Within r2SCAN+D3(BJ), a freestanding sheet of trigonal AsClTe (No. 156) (3 layers) is found to have a cleaving energy of 0.65 J/m^2.

Within DFT (r2SCAN), Ti3Pt4Si4 (C2/m) is found to have an a-axis lattice constant of 7.809 Å, a unit-cell edge length b of 12.63 Å and a unit-cell parameter c of 3.894 Å.

Within hybrid DFT (HSE06), a neutral Zn vacancy defect (8-fold site) in tetragonal GePd4SnZn2 (No. 123) (32-atom cell) is found to have a mean density of states in a window of roughly ±0.4 eV centred on EF of 0.313 states/eV per atom.

MoPt2Cu (Cmmm) was studied in DFT (r2SCAN), where its volume per atom equals 14.3 A^3/atom.

Within hybrid DFT (HSE06), the (100) face of tetragonal Cu2FeS4Sn (No. 121) (8.1 Å film) (remark: not the ground state) is found to have a total magnetic moment per atom of 0.50 Bohr magnetons per atom.

Within HISS, the (001) face of tetragonal Ge2Sn (No. 141) (18.0 Å film, hydrogen-capped) (remark: doubtful: this k-mesh is coarse for a metal) is found to have a valence band maximum below the vacuum level of 4.78 eV.

Within DFT (r2SCAN), Br replacing Te (site 2 of 3) in triclinic K2Sb2SeTe3 (No. 1) (1 in 12) is found to have an a-axis lattice constant of 6.719 Å, a unit-cell edge length b of 6.949 Å, a unit-cell parameter c of 7.620 Å, an average distance from the dopant site to its 4 nearest neighbors of 3.231 Å and a change in cell volume per atom of -2.798 %.

Within DFT (LDA), Hg replacing Ag (site 1 of 2) in monoclinic Ag3F8 (No. 14) (8.33% Hg) is found to have a mean density of states in a window of roughly ±0.4 eV centred on EF of 0.299 states/eV per atom.

Ag substituting for Cu in IrCu2 (P-3m1) (1 in 18) was studied in DFT (PBEsol), where its substitutional energy equals 0.44 eV.

Within DD-RSH-CAM, LaCoO3 (R-3c) is found to have a calculated width of the largest electronic gap close to EF of 4.132 eV and a calculated electronic gap between occupied and empty levels of 4.132 eV. As measured, LaCoO3 (R-3c) has a band gap of 0.6 eV (rhombohedral distorted perovskite).

Hf replacing Ca in monoclinic ordered Ba0.5Sr0.25Ca0.25 (No. 8) (1 in 9) was studied in hybrid DFT (HSE06) (remark: doubtful: a missing or small moment may come from starting with too little spin, or none), where its mean density of states in a window of roughly ±0.4 eV centred on EF equals 1.245 states/eV per atom.

Within PBEsol+D3, the (100) face of orthorhombic Au2Se4SiSr (No. 23) (9.8 Å film) is found to have an electron affinity of 3.41 eV.

The (100) face of tetragonal Ge2PtZr2 (No. 127) (9.8 Å film) was studied in PET-OMat-S (machine-learned potential), where its surface energy γ equals 1.46 J/m^2.

Li replacing Zn in cubic PbS4Zn3 (No. 215) (1 in 12) was studied in DFT (LDA) (remark: doubtful: it includes the strain energy of another functional's geometry), where its substitutional energy equals -1.27 eV.

InAl4AsSb4 (R3m) was studied in SevenNet-l3i5 (machine-learned potential), where its G_VRH equals 16.92 GPa, its isotropic Young's modulus in the Voigt–Reuss–Hill (VRH) scheme equals 45.29 GPa, its elastic constant C11 equals 70.39 GPa, its elastic constant C12 equals 34.91 GPa, its elastic constant C13 equals 33.00 GPa and its elastic constant C33 equals 79.04 GPa.

The (110) surface of W5Ir4Ni (P4/mmm) (3.9 Å film) was studied in DFT (PBEsol), where its calculated bandgap energy equals 0.00 eV.